r2SCAN+rVV10 run on ordered Mg₀.₅Hg₀.₅Te (No. 115) finished: theoretical band gap = 1.0 eV
a Pourbaix diagram (r2SCAN, with tabulated energies of ions and oxides) run on La₃SbO₃ (No. 12), pH: 7 finished: driving force to decompose in water at pH 7 and 1.23 V = 1.93 eV per atom, share of its atoms other than O and H that dissolve or leave as gas at pH 7 and 1.23 V = 100 %, volume of the solids with oxygen that it turns into at pH 7 and 1.23 V, over its own = 0.0
r2SCAN meta-GGA run on Ca26CuF54 (Immm) (remark: the magnetic order is undecided) finished: net moment = 0.0 μB/atom
r2SCAN+rVV10 run on Ag₈ZrTe₆ (No. 148) finished: net moment = 0.0 μB/atom
r2SCAN meta-GGA run on KAuTe (No. 194) finished: bulk modulus = 32 GPa
r2SCAN+U run on MgCoP2O7 (C2) finished: energy of formation = -2.5 eV/atom
r2SCAN meta-GGA run on chalcopyrite cadmium silicon phosphide finished: theoretical gap's slope with the logarithm of the volume = 2.45 eV, gap's slope with pressure = -29.5 meV per GPa, theoretical least direct gap's slope with the logarithm of the volume = 2.45 eV
r2SCAN meta-GGA run on TiAu₄(301) slab (No. 87) finished: work function = 4.5 eV
r2SCAN meta-GGA run on YAuTe2 (Cm) finished: volume = 31 Å³/atom
r2SCAN meta-GGA run on Sc5NbN6 (C2/m), neutral N vacancy, N-rich finished: defect formation energy = 4.1 eV
r2SCAN meta-GGA run on Mg₂Zr (No. 12) finished: volume = 22 Å³/atom
r2SCAN+rVV10 run on Cu₂InAlTe₄ (No. 82) finished: density = 5.70 g/cm³, energy above competing phases = 2 meV/atom, cohesive energy = 3.45 eV/atom
r2SCAN+U run on BaTa₂V₂O₁₁ (No. 166) finished: net moment = 0.0 μB/atom
TASK run on La₃GaTe₂ (No. 70) finished: theoretical band gap = 0.0 eV
r2SCAN meta-GGA run on Cu₁₆Fe₈RhSi₇Se₃₂ (No. 5) finished: energy of formation = -0.4 eV/atom
the study of doping limits (r2SCAN+rVV10, against HSE06's band edges) run on ordered LiTe₀.₅S₁.₅ (No. 14) finished: n-type doping limit below the conduction-band bottom = -0.02 eV, p-type doping limit above the valence-band top = 0.15 eV, lower doping limit = -0.02 eV
r2SCAN meta-GGA run on indium monotelluride (InTe) (No. 194) finished: electronic permittivity by r2SCAN = 8.95
r2SCAN meta-GGA run on CuRhSnS4 (Imma), (031) surface (remark: perhaps lowered by a distortion) finished: surface energy = 0.7 J/m2
r2SCAN meta-GGA run on Ca₃Al₂As₄(001) slab (No. 15) finished: surface energy = 0.7 J/m2
r2SCAN meta-GGA run on Ba3Ir2O9 (R-3m), (10-14) surface finished: surface energy = 0.8 J/m2
r2SCAN meta-GGA run on Ba₂Zn₄Sn₃Si(103) slab (No. 99) (remark: on the second side of (103), C next to Ba and Sn, H to Si) finished: energy of CH4's fragments side by side in r2SCAN = 0.51 eV
r2SCAN+U (on a learned potential's structures, which DFT didn't relax again where its forces were small, with any size correction from that potential's own relaxations) run on orthorhombic gadolinium barium copper oxide (remark: here with no correction for the supercell's size) finished: migration barrier for O by vacancies along the easiest path = 0.65 eV
learned potential, on a structure that it relaxed and DFT didn't run on Zr₆P₂O(310) slab (No. 12), slab: large finished: adsorption energy of H by a learned potential, on a structure that it relaxed and DFT didn't = -1.35 eV, adsorption energy of OH by a learned potential, on a structure that it relaxed and DFT didn't = -2.476 eV, adsorption energy of H less that of OH by a learned potential, on a structure that it relaxed and DFT didn't = 1.12 eV
the study of a defect (r2SCAN, against HSE06's band edges, with one trapped carrier's self-interaction removed) run on La3Sb5O12 (I-43m), N on O's site finished: defect's formation energy in mid-gap, under the growth that favours it = 2.46 eV
HSEsol run on In₃₁SbSe₃₂S₁₆ (No. 8) finished: energy of formation = -0.6 eV/atom
HSE06 hybrid DFT run on GdBrF₂ (No. 166) finished: theoretical band gap = 6.1 eV
r2SCAN+rVV10 run on CuMnInSe₃ (No. 8) finished: bulk modulus = 61 GPa
r2SCAN meta-GGA run on Bi₂In₄O₉ (No. 55) finished: shear modulus = 35 GPa, Young's modulus = 90 GPa
r2SCAN meta-GGA run on Zr₅Ge₃B(10-12) slab (No. 193) finished: surface energy = 1.9 J/m2
r2SCAN meta-GGA run on Ba₃Zn₄ (No. 63) finished: energy of formation = -0.2 eV/atom
r2SCAN, against HSE06's band edges run on scheelite-type YVO4 (I41/a), Ni on Y's site finished: defect's donor level, below the conduction-band bottom = 3.70 eV, defect's acceptor level, above the valence-band top = 1.14 eV, defect's deepest level, from the nearer band edge = 1.14 eV
HSE06 hybrid DFT run on aluminium telluride (Al₂Te₃) (No. 167) finished: theoretical least direct gap = 0.89 eV, theoretical band gap with spin-orbit coupling = 0.63 eV; vs measured: Al2Te3 (phase not stated): band gap = 2.5 eV; Al2Te3 (wurtzite, P63mc): optical gap = 2.2 eV (300 K)